C6H5O3N (P21/m): theory against experiment

Volume. Measurements give 9.91 Å³/atom (125 K, diffraction). Calculations give 9.44 Å³/atom with r2SCAN+rVV10, 9.626 Å³/atom with PET-OMAD-S+D3(BJ) (machine-learned potential), 9.87 Å³/atom with HSE06+D3, 9.673 Å³/atom with r2SCAN+D3(BJ)-ATM, 9.617 Å³/atom with rVV10 and 9.576 Å³/atom with r2SCAN+D3(BJ).